HSE06 hybrid DFT run on sodium plumbate (Na2PbO3) (space group C2/m) finished: calculated minimum vertical gap between the valence and conduction bands = 2.67 eV
r2SCAN+rVV10 run on B1 lithium fluoride finished: ρ = 2.75 g cm⁻³, formation energy with respect to competing phases = -767 meV atom⁻¹, energy of cohesion = 4.46 eV/atom [experiment: density = 2.6 g/cm³ (rock-salt), cohesive energy = 4.26 eV per atom (NaCl structure)]
r2SCAN meta-GGA run on indium(I) iodide (InI) (space group Cmcm) finished: magnetic moment per atom = 0.0 Bohr magnetons per atom
r2SCAN meta-GGA run on zinc ultraphosphate (ZnP4O11) (space group P2_1/c) finished: volume per atom = 13 A^3/atom [experiment: volume = 12.82 Å³/atom (diffraction)]
r2SCAN, for the best-conducting or the mean polarisation run on TlBa2TeO6 (space group Fm-3m) finished: photon energy for an interband contribution of 1 to the imaginary permittivity (light polarized along the best-conducting direction or polarization-averaged) = 1.83 eV, lowest plasmon energy ħω_p (highest-conductivity or averaged polarization) = 1.35 eV
DFT (PBEsol) run on Sc5Tl3 (space group P6_3/mcm) finished: ΔEf = -0.3 eV/atom
r2SCAN meta-GGA run on CoZnSn2 (space group P-3m1) finished: ΔEf = 0.1 eV/atom
HSE06 hybrid DFT run on ZnZr(BO3)2 (space group R-3) finished: calculated bandgap = 5.9 eV